When Re substituting for Ta in beta-Li3TaO4 in C2/c (1 in 4) is calculated with HSE06 hybrid DFT, the theoretical widest gap near the Fermi level is 2.358 eV, the theoretical gap between filled and empty levels is 1.879 eV and the net spin moment of the cell is 2 μB. As measured, undoped Li3TaO4 (C2/c) has a smallest direct gap of 4.85 eV (diffuse reflectance).

When a neutral missing Se atom (VSe) in CuHg2GaSe4 in No. 121 (simulation box of 32 atoms) is calculated with SCAN+rVV10, the theoretical widest gap near the Fermi level is 0.365 eV and the theoretical gap between filled and empty levels is 0.365 eV.